Computed values

Crystal	Symmetry	Case	Theory	Remark	Result	measured
Ca3Pt4Si2	C2/m	(010) surface, 6.4 Å film	HSE	doubtful: it includes the strain energy of another functional's geometry	surface energy γ 1.1 J m⁻²	-
BiSb₂Te₄	R-3m	neutral Bi vacancy, 28-atom cell, chemical potentials of the pure elements	MS1	doubtful: it includes the strain energy of another functional's geometry	defect formation energy -0.5 eV	-
Pd5Ni	R32	-	GGA-PBEsol	-	net spin moment 0.4 μ_B/atom	-
O₆TaTi₂	P-31m	-	HSE	-	net spin moment 0.1 μ_B/atom	-
BaLa₅S₈	I-4	neutral Ba on the La site (site 1 of 2), 28-atom cell, chemical potentials of the pure elements	PET-OMat-S (machine-learned potential)	-	defect formation energy 0.0 eV	-
Pd₃Te₂	Cmcm	Pd-site Cd (9-fold site), Cd doping level: 8.33%	r²SCAN	-	lattice parameter a 3.976 Å; b-axis length 12.87 Å; c 7.962 Å; doped-site bond distance d_avg, averaged over the 9 nearest neighbours 2.959 Å; relative change in mean atomic volume 2.717 %	-
Ni₃PtSi₄Y₂	P-4m2	Si-site Sb (site 1 of 3), sublattice concentration 1/16	BEEF-vdW	-	density of states N(E) averaged over approximately E_F ± 0.4 eV 0.477 states/eV per atom	-
FeCoNi2	Pm	-	MACE-MPA-0 (machine-learned potential)	doubtful: it relaxed to a cell whose proportions differ from the given one's by over 8%	incompressibility 186 GPa	-
AuGaZr	P6₃mc	-	GGA-PBEsol	-	C33 185.1 GPa; C44 76.89 GPa; Voigt-Reuss-Hill Poisson ratio ν_VRH 0.284; polycrystalline longitudinal sound velocity 4.571 km/s; S-wave velocity of the polycrystalline material 2.509 km/s; Debye characteristic temperature from elastic data 317.1 K	-
Fe₂Si (diiron silicide)	P-3m1	-	GGA-PBEsol	-	density of states N(E) averaged over approximately E_F ± 0.4 eV 0.686 states/eV per atom; degree of spin polarisation around E_F 21.63 %; maximum site-projected spin moment 2.519 μB	-
KTl	-	(11-20)-cut slab, approximately 11 Å thick, with Hg on the outermost Tl sites	GGA-PBEsol	doubtful: the cells may differ in a second way, such as a distortion that only some of them made, so their differences needn't come from the stated change	mean nearest-neighbour (NN) spacing 3.291 Å; vertical distance between the top and bottom atoms 8.924 Å; distance from a substituted site to the nearest host atom in the film 2.956 Å	-
ordered Nb₂W₀.₅Mo₂.₅	P4/mmm	(110) surface, 9.0 Å thick layer	HSE	doubtful	density of states N(E) averaged over approximately E_F ± 0.2 eV 0.560 states/eV per atom	-
Pb₄SnTe₅	I4/mmm	-	PET-OMat-S (machine-learned potential)	-	average volume per atom 35 A^3/atom	-
NbVW₂	F-43m	neutral vanadium vacancy, simulation box of 32 atoms	HSE12	-	density of states N(E) averaged over approximately E_F ± 0.4 eV 0.630 states/eV per atom	-
C₂TiW	Pmm2	Ti-site Zr, sublattice concentration 1/8	OFR2	-	density of states N(E) averaged over approximately E_F ± 0.4 eV 0.716 states/eV per atom	-
scheelite-type scandium vanadate	I4₁/a	(001) surface, 10.6 Å thick layer	HSE	-	theoretical min. direct gap 4.130 eV	bulk ScVO4 (I41/amd): optical gap 3.49 eV (77 K, lowest band of the luminescence excitation spectrum)
CoO₂Pt delafossite	-	Co-site Cd, sublattice concentration 1/7	HSE	doubtful	density of states N(E) averaged over approximately E_F ± 0.4 eV 0.093 states/eV per atom	-
Ti4ZnInN2	P-6m2	-	r²SCAN	-	lattice parameter a 3.044 Å; c 13.61 Å	-
AuGa	Pnma	(100) surface, 12.1 Å thick layer	r²SCAN	doubtful	density of states N(E) averaged over approximately E_F ± 0.2 eV 0.313 states/eV per atom	-
Rh₃Sn₅Y₂	Cmc2₁	-	HSE	-	density of states N(E) averaged over approximately E_F ± 0.4 eV 0.340 states/eV per atom	-
GeHf₂	I4/mcm	Hf-site Au, sublattice concentration 1/16	r²SCAN	-	density of states N(E) averaged over approximately E_F ± 0.4 eV 0.505 states/eV per atom	-
HfMo₂O₈ (hafnium molybdate)	Pmn2₁	-	TM	-	theoretical band gap 3.4 eV	-
Ag₇In₆	R-3m	-	GGA-PBEsol	-	formation enthalpy 0.0 eV/atom	-
PdPS	P213	(001) surface, 11.6 Å film	LDA	-	electron affinity χ 5.3 eV	-